Computed values

Sc2SiAs [Cmcm, No. 63], no spin | r2SCAN meta-GGA | density: 4.12 g/cm³ | cohesive energy: 5.09 eV/atom | states at Fermi level: 0.302 per eV per atom
MnF4 [I41md] | r2SCAN+U | largest atomic moment: 2.39 μB | magnetisation: 0.61 T | lead of parallel spins over the best other order: 1 meV per magnetic atom
CrIr2O6 [Pnnm, No. 58] | r2SCAN+rVV10 | formation energy: -1.42 eV per atom
Fe2ZrS7 [Pmn21, No. 31] | r2SCAN+rVV10 | computed least direct gap: 0.12 eV
CoSnO4 [P-1] | r2SCAN+U+rVV10 | formation energy: -1.38 eV per atom
RbNdTa2O6 [P-62c, No. 190] | r2SCAN meta-GGA | formation energy: -2.80 eV per atom
Al2MoTe4 [R-3, No. 148] | r2SCAN+rVV10 | volume: 31.3 Å³ per atom
SnS3 [R-3m] | r2SCAN+rVV10 | magnetic moment: 0.00 μB per atom
MnP-type FeS [Pnma] | HSE06 hybrid DFT | computed least direct gap: 0.89 eV; vs measured: FeS (hexagonal troilite, P-62c): band gap = 0.04 eV
SnWO3 [Cmcm, No. 63] | r2SCAN+rVV10 | formation energy: -1.80 eV per atom
Mn3RhH [Ama2, No. 40] | r2SCAN meta-GGA | volume: 11.7 Å³ per atom
Hf3Ta2Al2Si [Cmcm], (210) surface | r2SCAN meta-GGA | surface energy: 2.48 J/m²
AlSi3N5 [Pm, No. 6], no spin | r2SCAN meta-GGA | formation energy: -1.29 eV per atom
LaRhSe [P63/mmc, No. 194] | r2SCAN+rVV10 | magnetic moment: 0.00 μB per atom
CrRu6Ga4Al [Immm, No. 71] | r2SCAN meta-GGA | density: 9.93 g/cm³ | energy above competing phases: 5 meV/atom | cohesive energy: 5.04 eV/atom | states at Fermi level: 0.80 per eV per atom
BeCN2 [Cmc21, No. 36] | r2SCAN meta-GGA | bulk modulus: 201 GPa
SrGaS3 [C2/c, No. 15] | r2SCAN meta-GGA | volume: 23.7 Å³ per atom
Pt3Ge5 [C2/m, No. 12] | r2SCAN meta-GGA | volume: 18.0 Å³ per atom
Th4CoPd14In [C2/m, No. 12] | r2SCAN meta-GGA | shear modulus: 49 GPa | Young's modulus: 131 GPa
Cu5FeRh6O13 [Pmn21] | r2SCAN+U | density: 6.80 g/cm³ | energy above competing phases: 21 meV/atom
LiLa2FeO6 [R-3] | r2SCAN+U | volume: 11.3 Å³ per atom
Ti3OsIr [I4mm, No. 107] | r2SCAN meta-GGA | formation energy: -0.78 eV per atom
Ba3Mn2As2Te2 [I4/mmm, No. 139] | r2SCAN+rVV10 | bulk modulus: 43 GPa
ScGaSiO5 [P21/c] | r2SCAN meta-GGA | density: 3.96 g/cm³ | energy above competing phases: 36 meV/atom | cohesive energy: 6.20 eV/atom
CuMoTe2S6 [P1, No. 1] | r2SCAN+rVV10 | volume: 24.2 Å³ per atom
LiCa6Ni5N6 [P2/m, No. 10] | r2SCAN meta-GGA | shear modulus: 53 GPa | Young's modulus: 136 GPa
Hf2B [C2/m] | r2SCAN meta-GGA | formation energy: -0.51 eV per atom
BaFe2O4 (barium monoferrite) [P6322, No. 182] | HSE06 hybrid DFT | magnetic moment: 0.00 μB per atom
Mn2TiO6 [Pc, No. 7] | r2SCAN meta-GGA | formation energy: -2.42 eV per atom
Li2FeMoO4 [I-4m2, No. 119] | r2SCAN+U | shear modulus: 91 GPa | Young's modulus: 222 GPa
Mo3Cr(113) surface [P4/nmm, No. 129] | r2SCAN meta-GGA | surface energy: 3.09 J/m²
La12Ni6Ru [Im-3, No. 204], double counting: fixed, bands: pbesol, kelvin: 600 | PBEsol+DMFT at 600 K with a fixed double counting, paramagnetic | paramagnet's gap by DMFT: 0.0 eV | mass enhancement by DMFT: 1.04 | electronic heat capacity coefficient γ by DMFT, per formula unit: 34.4 mJ/(mol K²) | paramagnet's largest lasting local moment along one axis by DMFT: 0.12 μB | largest instantaneous local moment along one axis by DMFT: 1.58 μB